DFT results

With DFT-r2SCAN, we obtain for Cu2Ca2AsSb (No. 51) an average volume per atom of 21.7 Å³ per atom.
Calculations on PtNi3 (No. 139) with EAM (force field) yield an average volume per atom of 11.5 Å³ per atom.
With MACE-MPA-0 (machine-learned potential), we obtain for MgCaSrPAs (No. 36) an average volume per atom of 25.8 Å³ per atom.
Calculations on RuFeSr2O6 (No. 225) with DFT-HSE06 yield an average volume per atom of 12.0 Å³ per atom.
Calculations on InGaAl2Sb4 (P222) with DFT-PBEsol yield an average volume per atom of 23.9 Å³ per atom.
With DFT-PBEsol, we obtain for InCuPdZr (No. 131) an average volume per atom of 16.8 Å³ per atom.
Calculations on ReGaSi (P4/nmm) with BLYP yield an average volume per atom of 14.7 Å³ per atom.
Calculations on BiSbNb2O8 (Cm) (1 + 1 superlattice) with DFT-HSE06 yield an average volume per atom of 13.9 Å³ per atom.
Calculations on InHf2Mg (No. 123) with DFT-r2SCAN yield an average volume per atom of 21.2 Å³ per atom.
With DFT-PBEsol, we obtain for Pt4Ta2Zr2SiGe3 (No. 1) (periodic 2/2 multilayer) an average volume per atom of 16.0 Å³ per atom.
Calculations on Y10BC (P2/m) (1 + 1 superlattice) with DFT-r2SCAN yield an average volume per atom of 29.1 Å³ per atom.
With SevenNet-0 (machine-learned potential), we obtain for Rh5Cr (No. 123) an average volume per atom of 14.0 Å³ per atom.
Calculations on Ru2MoW (No. 123) with DFT-r2SCAN yield an average volume per atom of 14.7 Å³ per atom.
With DFT-PBEsol, we obtain for AuCuTi (No. 191) (periodic 1/1 multilayer) an average volume per atom of 14.9 Å³ per atom.
With DFT-r2SCAN, we obtain for CdMgTe2 (No. 123) (periodic 1/1 multilayer) an average volume per atom of 27.4 Å³ per atom.
Calculations on GaInHf4C2 (No. 166) (periodic 1/1 multilayer) with DFT-PBEsol yield an average volume per atom of 16.5 Å³ per atom.
Calculations on CsKAu2Cl8 (C2) (1 + 1 superlattice) with DFT-PBEsol yield an average volume per atom of 29.6 Å³ per atom.
In experiments on Ag (P63/mmc), the volume is 17.81 Å³/atom (diffraction). Calculations on hcp Ag (P63/mmc) with DFT-PBEsol yield an average volume per atom of 16.7 Å³ per atom.
Calculations on SnTaS3Se (No. 26) with r2SCAN+rVV10 yield an average volume per atom of 23.0 Å³ per atom.
With DFT-PBEsol, we obtain for HgZnCd2S4 (No. 7) (periodic 2/2 multilayer) an average volume per atom of 23.4 Å³ per atom.
With BEEF-vdW, we obtain for Cu3Zn3Au2 (No. 59) (periodic 2/2 multilayer) an average volume per atom of 14.9 Å³ per atom.
With WC, we obtain for CuBaSb (No. 194) an average volume per atom of 28.2 Å³ per atom.
With DFT-r2SCAN, we obtain for AgCuCo2W2Ti2 (No. 6) (periodic 2/2 multilayer) an average volume per atom of 14.1 Å³ per atom.
With rVV10, we obtain for SnZrS2Se2 (No. 8) an average volume per atom of 25.5 Å³ per atom.